DFT results

| Crystal | Space group | Case | Functional | Remark | Result | expt. |
|---|---|---|---|---|---|---|
| ordered Hf₀.₅Ti₀.₅Se₂ | C2/m, No. 12 | - | PBE+D3(BJ) | - | mean spacing of the layers 5.970 Å | - |
| InTe | Fm3̄m, No. 225 | (001) face, 18.9 Å film | revPBE | - | work function 4.33 eV | - |
| In₃Sb₃SeS₂Te₆ | - | free-standing 2D crystal | PBEsol+D3 | doubtful: it includes the strain energy of another functional's geometry | energy of mixing from InSbSeTe2 and InSbSTe2 as such sheets -0.484 meV/atom | - |
| BN | P6̄m2, No. 187 | free-standing 2D crystal, 1 layer | rVV10 | - | formation energy -1.26 eV per atom | - |
| rock-salt SrO | Fm3̄m, No. 225 | (110) face, 9.1 Å film | DFT-HSE06 | - | calculated smallest direct gap 2.624 eV | bulk SrO (NaCl structure, Fm-3m): smallest direct gap = 5.79 eV (2 K, at X) |
| B2 MgSc | Pm3̄m, No. 221 | - | r²SCAN+rVV10 | - | volume 23.1 Å³ per atom | - |
| anatase HfO₂ | - | (110) face, 7.0 Å film | DFT-PBEsol | - | surface energy 1.90 J/m² | - |
| ZnGaPS | R3m | neutral Ga vacancy, 28-atom cell | DFT-r2SCAN | - | net spin moment of the cell 3.001 μB; largest spin moment on one atom 0.357 μB | - |
| ordered Cd₀.₂₅Zn₀.₇₅O | P3m1, No. 156 | neutral O vacancy defect (site 1 of 4), 32-atom cell, from the pure elements | DFT-PBE | - | formation energy 3.76 eV | - |
| beta-HGaO2 | Pmn21 | - | HSE06@PBE | - | calculated band gap 4.58 eV | HGaO2 (Pnma): band gap = 4.9 eV (nanostructure, UV-vis absorption) |
| Ti | Fm-3m | neutral H interstitial, 36-atom cell | rev-vdW-DF2 | - | density of states within about 0.4 eV of the Fermi level 1.593 states/eV per atom | - |
| ordered NiGe₀.₅Si₀.₅ | P2₁/m, No. 11 | (010) face, 8.5 Å film | DFT-PBEsol | - | mean distance to the nearest neighbour 2.267 Å; distance between the film's outermost nuclei 6.987 Å; shortest distance between two atoms 2.232 Å | - |
| Y2Pd2Pb | P4/mbm | (100) surface, 11.6 Å film | rev-vdW-DF2 | doubtful | density of states within about 0.2 eV of the Fermi level 0.546 states/eV per atom | - |
| ZrPtSi₂ | Pmn2₁, No. 31 | (100) face, 8.1 Å film | DFT-r2SCAN | - | work function 4.15 eV | - |
| MnSnO₃ | R3c, No. 161 | Ga substitutional on Sn, 1 in 8 | DFT-HSE06 | - | net spin moment of the cell 1 μB; largest spin moment on one atom 4.109 μB | - |
| WO3 | Pm-3m | neutral W vacancy, 32-atom cell | DFT-PBEsol | - | mean outward shift of the defect site's first shell of neighbours 0.021 Å; largest shift of a host atom 0.021 Å | - |
| VB | Fm3̄m, No. 225 | - | DFT (LDA) | - | density of states within about 0.2 eV of the Fermi level 0.281 states/eV per atom; mean Fermi velocity 4.291 10⁵ m/s | - |
| ReSTe | I-4m2 | neutral Re-on-S antisite, 24-atom cell | DFT-r2SCAN | - | mean outward shift of the defect site's first shell of neighbours -0.057 Å; largest shift of a host atom 0.100 Å | - |
| ordered AlSe₀.₆₂₅S₀.₃₇₅ | P3m1, No. 156 | Cd substitutional on Al (site 5 of 8), 1 in 24 | r²SCAN+D3(BJ) | - | largest spin moment on one atom 0.077 μB | - |
| PtPdGe2 | Pmn21 | (100) surface, 7.4 Å film | DFT-PBE | - | mean distance to the nearest neighbour 2.494 Å; distance between the film's outermost nuclei 5.625 Å; shortest distance between two atoms 2.458 Å | - |
| MgSnSTe | R3m | (11-20) surface, 10.1 Å film | DFT-r2SCAN | - | ionization energy 4.56 eV | - |
| Li₂HfF₆ | P3̄1m, No. 162 | (101̄0) face, 12.9 Å film | DFT-PBEsol | - | mean distance to the nearest neighbour 1.967 Å; distance between the film's outermost nuclei 11.44 Å; shortest distance between two atoms 1.876 Å | - |
| CaSb₂ | - | slab model of the (010) surface, about 9 Å thick | DFT (LDA) | doubtful | density of states within about 0.2 eV of the Fermi level 0.497 states/eV per atom | - |
| SnGe₇Si₄ | P3m1, No. 156 | neutral Si vacancy defect (site 3 of 4), 48-atom cell, from the pure elements | optB86b-vdW | doubtful: it includes the strain energy of another functional's geometry | formation energy 1.29 eV | - |